{"formula": "tetragonal ordered K0.25Rb0.75MgBi", "sg": "I4mm", "xc": "PBEsol0", "volume [Å³ per atom]": 34.3}
{"formula": "LiNbO2", "sg": "P63/mmc", "xc": "r2SCAN", "volume [Å³ per atom]": 9.5, "expt.": "volume = 9.66 Å³/atom (diffraction)"}
{"formula": "orthorhombic Ta3GeC", "sg": "Cmcm", "xc": "HSE03", "volume [Å³ per atom]": 14.5}
{"formula": "trigonal MgAs2O6", "sg": "P-31m", "xc": "r2SCAN+D4", "volume [Å³ per atom]": 9.8}
{"formula": "tetragonal BaMgPt2Al", "sg": "I-4m2", "xc": "TM", "volume [Å³ per atom]": 21.3}
{"formula": "CaB2HfO6", "sg": "R-3c", "xc": "LDA", "volume [Å³ per atom]": 10.9}
{"formula": "L12 ZnPt3", "sg": "Pm-3m", "xc": "r2SCAN", "volume [Å³ per atom]": 14.8, "expt.": "volume = 14.75 Å³/atom (diffraction)"}
{"formula": "tetragonal Ti2CoIr2CuGa2", "sg": "P-4m2", "xc": "HSE06", "volume [Å³ per atom]": 13.8}
{"formula": "Ti3Mo5", "sg": "Amm2", "xc": "PET-OMat-S (machine-learned potential)", "volume [Å³ per atom]": 15.9}
{"formula": "tetragonal SnPtO4", "sg": "I41md", "xc": "SG4", "volume [Å³ per atom]": 11.5}
{"formula": "trigonal ordered In0.75Al0.25As0.5Sb0.5", "sg": "P3m1", "case": "at 4 GPa", "xc": "PBEsol", "volume [Å³ per atom]": 27.9}
{"formula": "MnP-type ZrTe", "xc": "LDA", "volume [Å³ per atom]": 23.5, "expt.": "volume = 24.20 Å³/atom (293 K, diffraction)"}
{"formula": "rhombohedral ZnSiN2", "sg": "R-3m", "case": "+1.5% uniaxial strain along [0001]", "xc": "r2SCAN", "volume [Å³ per atom]": 8.7}
{"formula": "hexagonal YAl3C3", "sg": "P63/mmc", "xc": "PBEsol", "volume [Å³ per atom]": 12.4}
{"formula": "tetragonal Ga4NPAs2", "sg": "P-42m", "xc": "HSE06", "volume [Å³ per atom]": 18.9}
{"formula": "tetragonal BaSrCuO2Se", "sg": "I4/mmm", "case": "+0.5% biaxial strain in the (001) plane", "xc": "HSE06", "volume [Å³ per atom]": 19.1}
{"formula": "monoclinic Cs3KRb2Au3F3", "sg": "Cm", "xc": "PBEsol", "volume [Å³ per atom]": 30.8}
{"formula": "monoclinic ordered Rb0.2Cs0.4K0.4F", "sg": "C2/m", "xc": "r2SCAN0", "volume [Å³ per atom]": 22.5}
{"formula": "tetragonal ordered Cd0.6Zn0.4Te", "sg": "I-4m2", "xc": "r2SCAN", "volume [Å³ per atom]": 32.5}
{"formula": "SrTiSi2O7", "sg": "Cmcm", "xc": "rigid-ion Morse (force field)", "volume [Å³ per atom]": 12.3}
{"formula": "K2ScSbTe4", "sg": "P2/m", "xc": "optB86b-vdW", "volume [Å³ per atom]": 33.7}
{"formula": "Sn2HfTe6", "sg": "C2/m", "xc": "rev-vdW-DF2", "volume [Å³ per atom]": 32.6}
{"formula": "rhombohedral ordered PbS0.25Se0.5Te0.25", "sg": "R3m", "case": "at 1.5 GPa", "xc": "PET-OMAD-S (machine-learned potential)", "volume [Å³ per atom]": 28.1}
{"formula": "beta-Si3N4", "sg": "P63/m", "xc": "LDA", "volume [Å³ per atom]": 10.3, "expt.": "volume = 10.40 Å³/atom (295 K, diffraction)"}